First-principles data

Calculations on V_{Mg}⁰ (next to 5 Mg and 3 Pt) in Mg5Pt2 (space group P-1) (28-atom cell) with LAK yield a D(E) averaged from about 0.4 eV below to about 0.4 eV above EF of 0.337 states/eV per atom.

Calculations on Ag_{i}⁰ in Au12Ag3Cu (space group P4/mmm) (32-atom cell, from the pure elements) with PET-OMAD-S (machine-learned potential) yield a formation enthalpy of 3.57 eV.

Experimentally, Cu2ZnI4 (I-42m) has a band gap of 3.1 eV (film, optical absorption). With DFT (r2SCAN), we obtain for I_{Cu}⁰ in Cu2ZnI4 (space group I-42m) (35-atom cell) a calculated max. energy gap near EF of 1.216 eV and a calculated HOMO-LUMO energy gap ΔEHL of 1.216 eV.

With DFT (r2SCAN), we obtain for IrAlO4 (space group P2_1/c) a ρ_calc of 7.984 g/cc, a mean distance to the closest neighbouring atom of 1.895 angstrom, a lattice parameter a of 5.333 angstrom, a cell parameter along the b axis of 4.457 angstrom, a cell length c of 5.353 angstrom and a conventional unit cell angle β of 112.2 deg.

With r2SCAN+SOC, we obtain for a HfCuGe2(101) slab (space group P4/nmm) (3.5 Å film) (remark: doubtful: it includes the strain energy of another functional's geometry) a specific surface energy of 1.50 J m⁻².

Calculations on PtCoRh3Ni3 (space group Pmm2) with DFT (r2SCAN) yield a net magnetic moment μ of 0.97 μ_B/atom.

With DFT-PBEsol, we obtain for Ca_{In} in zinc-blende indium(III) antimonide (space group F-43m) (1 in 16) a lattice parameter a of 6.551 angstrom, an avg. dopant–NN distance (4 neighbors) of 3.001 angstrom and a relative change in volume per atom of 1.217 %.

With DFT-PBEsol, we obtain for Sc2SeS (space group P63/mmc) a D(E) averaged from about 0.4 eV below to about 0.4 eV above EF of 0.384 states/eV per atom, an arithmetic mean of the Voigt and Reuss shear moduli of 60.33 GPa, an E_Hill of 151.2 GPa, an elastic stiffness constant C11 of 157.5 GPa, an elastic stiffness constant C12 of 66.99 GPa and an elastic stiffness constant C13 of 73.00 GPa.

Calculations on HfSiGe5C7 (space group Cm) with GW (G0W0 from r2SCAN) yield a calculated band gap Eg of 1.94 eV.

With DFT (r2SCAN), we obtain for Pt4S5Te3 (space group Pm) a D(E) averaged from about 0.4 eV below to about 0.4 eV above EF of 0.214 states/eV per atom.

Calculations on a TaNb9(110) slab (space group P4/mmm) (9.2 Å film) with DFT (r2SCAN) yield a specific surface energy of 2.23 J m⁻².

With DFT (r2SCAN), we obtain for Pt5AgZn6 (space group Cmmm) a volume of 14.3 Å³/atom.

With DFT (r2SCAN), we obtain for V_{Ba}⁰ (8-fold site) in Ba5Ge2Bi (space group I4/mcm) (32-atom cell) an average outward displacement of the defect's nearest neighbors of -0.150 angstrom and a maximum atomic displacement in the host lattice of 0.925 angstrom.

Calculations on Rh2Ga2Ge (space group P-3m1) with DFT (r2SCAN) yield a lattice parameter a of 4.137 angstrom, a cell length c of 5.225 angstrom, a ρ_calc of 8.961 g/cc, a mean distance to the closest neighbouring atom of 2.514 angstrom and a shortest interatomic distance of 2.513 angstrom.

Calculations on KAgSe (space group P4/nmm) with r2SCAN+D3(BJ)-ATM yield a ΔHf of -0.81 eV/atom.

When Ag2MoO4 (Fd-3m) is measured, the optical gap is 3.38 eV (the highest of five samples, the lowest being 3.30 eV, at an unstated temperature, by diffuse reflectance, on a powder). With DD-RSH-CAM, we obtain for Ag2MoO4 (space group Fd-3m) a calculated band gap Eg of 4.72 eV.